Task: estimate the DFT-PBEsol result for rock-salt CrN [Fm-3m] (remark: not the ground state).
Answer: volume 8.4 Å³ per atom
Measurements on it find a volume of 8.92 Å³/atom (diffraction).

Task: estimate the DFT-PBEsol result for calcite-type scandium orthoborate.
Answer: volume 10.0 Å³ per atom
Experimentally, ScBO3 (R-3c) has a volume of 9.93 Å³/atom (diffraction).

Q: What does DFT-PBEsol give for Mg6S5Se [P3m1] (-2% biaxial strain in the (10-10) plane)?
A: The volume is 22.7 Å³ per atom.

Q: What does GFN1-xTB (tight binding) give for willemite-II trisilicon tetranitride ([001] axis strained uniaxially by +3%)?
A: The volume is 10.5 Å³ per atom.
When unstrained Si3N4 (P63/m) is measured, the volume is 10.42 Å³/atom (diffraction).

Q: What does rSCAN give for Zr$_{2}$Ti$_{4}$NbN$_{7}$ [No. 166] (under an applied pressure of 3 GPa)?
A: The volume is 10.3 Å³ per atom.

Task: estimate the PET-OMat-S+D3(BJ) (machine-learned potential) result for Hf4SnGeSi2O16 [P-4m2] (+1.5% biaxial strain in the (001) plane).
Answer: volume 11.9 Å³ per atom

Q: What does PBE+U give for SrCr$_{4}$O$_{7}$ [No. 15]?
A: The volume is 15.0 Å³ per atom.

Q: What does GFN1-xTB (tight binding) give for SiC$_{7}$ [No. 215] (+0.8% isotropic strain within the (001) plane)?
A: The volume is 7.0 Å³ per atom.